DFT results

formula & space group & case & method & volume per atom [Å^3/atom] & observed \\
\hline
rhombohedral Sc$_{2}$NS & R3m, rhombohedral & - & AM05 & 14.1 & - \\
Ba3HfZr2O9 & P-3m1 & - & r2SCAN & 14.8 & - \\
TaPdZn2 & P4/mmm & - & r2SCAN & 14.8 & - \\
SrSnSeO6 & P312 & - & HSE06 & 13.6 & - \\
rock-salt TiC & Fm-3m & +1% uniaxial strain along [110] & MEAM (force field) & 10.8 & unstrained TiC (Fm-3m): volume 10.13 Å³/atom (diffraction) \\
rhombohedral B$_{2}$PSb & R3m, rhombohedral & at 12 GPa & PBEsol & 13.5 & - \\
rhombohedral KLuS$_{2}$ & R$\bar{3}$m, rhombohedral & - & HSE06 & 25.1 & volume 24.61 Å³/atom (301 K, diffraction) \\
CaMgLi & I4mm & - & LDA & 25.4 & - \\
hexagonal SnFe$_{3}$Ge$_{2}$ & P6/mmm, hexagonal & -0.5% uniaxial strain along [11-20] & PBEsol & 14.6 & - \\
tetragonal TiZr$_{2}$ & I4/mmm, tetragonal & - & vdW-DF2 & 22.5 & - \\
Au2Ga2Te3Se & C2 & - & r2SCAN & 28.7 & - \\
trigonal RbAlBiH & P3m1, trigonal & - & LDA & 26.0 & - \\
hexagonal NaZnAs & P$\bar{6}$m2, hexagonal & - & PBEsol & 22.5 & - \\
monoclinic BeZn$_{4}$Se$_{4}$Te & Cm, monoclinic & - & PET-OMAD-S (machine-learned potential) & 22.2 & - \\
cubic Sc$_{3}$ZnO & Pm$\bar{3}$m, cubic & - & HSEsol & 16.0 & - \\
rhombohedral ScInN$_{2}$ & R$\bar{3}$m, rhombohedral & at 6 GPa & PET-OMAD-S (machine-learned potential) & 11.5 & - \\